Calculations on the (10-10) surface plane of hexagonal MgS (magnesium monosulfide) (No. 186) (3.5 Å thin film) with HSE06@PBE yield an ionization energy of 5.45 eV. Calculations on the (100) surface of GaAl4As5 (Imm2) (8.0 Å film) with DFT (PBE) yield an ionization energy of 5.16 eV. Calculations on a free-standing 2D crystal of WSSe with PW91 (remark: doubtful) yield an ionization energy of 5.54 eV. Calculations on the (11-20) surface of Al3As2Sb (P3m1) (6.3 Å film) with DFT (PBE) yield an ionization energy of 5.13 eV. Calculations on the (11-20) surface of Zn3GeO4 (R3m) (8.5 Å film) with hybrid DFT (HSE06) yield an ionization energy of 6.07 eV. Experiment gives ZnSe (F-43m) an ionisation energy of 6.7 eV (approximate value). Calculations on the (11-20) surface of wurtzite ZnSe (P63mc) (10.1 Å film) with revPBE+D3(BJ) yield an ionization energy of 5.71 eV. In the lab, the (110) surface of ZnTe (F-43m) shows an ionisation energy of 5.76 eV ((110) face). Calculations on the (110) surface plane of ZnTe (zinc telluride) (10.9 Å thin film) with PBE+D3(BJ) yield an ionization energy of 5.21 eV. Calculations on the (110) surface of anatase-type ZrO2 (I41/amd) (4.2 Å film) with DFT (LDA) yield an ionization energy of 5.58 eV. With DFT (PBE), we obtain for the (11-20) surface plane of trigonal AlB2P3 (No. 156) (8.5 Å thin film) an ionization energy of 5.18 eV. When HgS (phase not stated) is measured, the ionisation energy is 5.9 eV (photoelectric threshold). Calculations on the (10-10) surface plane of wurtzite mercury(II) sulfide (3.6 Å thin film) with WC yield an ionization energy of 5.27 eV. Experimentally, GeS (orthorhombic (GeS-type, Pnma)) has an ionisation energy of 5.7 eV (photoemission). With DFT (LDA), we obtain for a free-standing 2D crystal of orthorhombic germanium(II) sulfide (No. 62) (layer count 3) an ionization energy of 5.27 eV. Measurements on AlAs (F-43m) find an ionisation energy of 6 eV. With hybrid DFT (HSE06), we obtain for the (10-10) surface plane of WZ aluminium arsenide (13.9 Å thin film) an ionization energy of 5.76 eV.